Simulation summary

PET-OMAD-S (machine-learned potential) predicts that TaWGe2Si2 in Cmmm has a lowest zone-centre optic mode frequency (negative when imaginary) of 133.0 1/cm. HLE17 gives Ag6N2O6SeS in R3 (remark: doubtful) a m<sub>h</sub>* (harmonic average over directions) of 2.593 mₑ. r2SCAN predicts that wolframite-type NiWO<sub>4</sub> (remark: not the ground state; without LO-TO splitting) has a highest optical phonon frequency at Γ of 876 1/cm. Measurements on NiWO4 (P2/c) find a highest zone-centre phonon of 892 cm⁻¹ (monoclinic wolframite, single crystal, 300 K, polarized Raman scattering). r2SCAN predicts that Ti<sub>2</sub>VBi in P4/mmm has a volume per atom of 17.7 A^3/atom. r2SCAN gives HfZrGe<sub>2</sub> in R-3m (same cell size and shape as HfTiGe<sub>2</sub>) an e-ph resistivity at 300 K (I ∥ ab) of 26.75 μΩ-cm, a phonon-induced electrical resistivity in the c direction at 300 K of 22.49 μΩ-cm, a λ of 0.184 and an electron mean free path at 300 K of 15.09 nm. LDA gives CdZrGeO<sub>5</sub> in C2/c an effective mass of electrons of 0.43 mₑ. LC-ωPBE gives Zn3Se2Te in Imm2 (+1.5% biaxial strain in the (001) plane) a calculated minimum direct energy gap of 6.580 eV. TM predicts that Ni<sub>5</sub>GeSn in P4/mmm has an average DOS within approximately ±0.2 eV of the Fermi level of 0.530 states/eV per atom. PET-MAD-S 1.6 (machine-learned potential) gives IrSiSe in P2<sub>1</sub>/c a G<sub>VRH</sub> of 93.54 GPa, an E<sub>Hill</sub> of 230.0 GPa, a Poisson's ratio (Voigt–Reuss–Hill average) of 0.229, a longitudinal wave speed c<sub>L</sub> in a polycrystal of 5.283 km/s, a polycrystalline shear wave velocity of 3.131 km/s and an elastic-constant Debye temperature T<sub>D</sub> of 398.7 K. LDA (VWN) gives YNi2 in Fd-3m (on the lattice of CmNi2) a net magnetic moment μ of 0.00 μ_B/atom. HSE06 gives ZnAlBO<sub>4</sub> in I-4 a calculated band gap of 5.97 eV. r2SCAN predicts that KAgZn3S2O2 in Cm has an effective mass of electrons of 0.24 mₑ. WC predicts that Ga<sub>5</sub>P<sub>3</sub>As<sub>2</sub> in Imm2 (remark: doubtful: it includes the strain energy of another functional's geometry) has a heat of formation of -0.36 eV/atom. PET-OMat-S (machine-learned potential) gives LiZrIrSn in F-43m a heat of formation of -0.77 eV/atom. HSE06 gives Li<sub>3</sub>Te in Pm-3m (same cell size and shape as Ag<sub>3</sub>Te) an average DOS within approximately ±0.2 eV of the Fermi level of 0.166 states/eV per atom. PBEsol gives LaInSeS in Pm (on the lattice of LaAlSeS) a lowest zone-centre optic mode frequency (negative when imaginary) of 49.29 1/cm.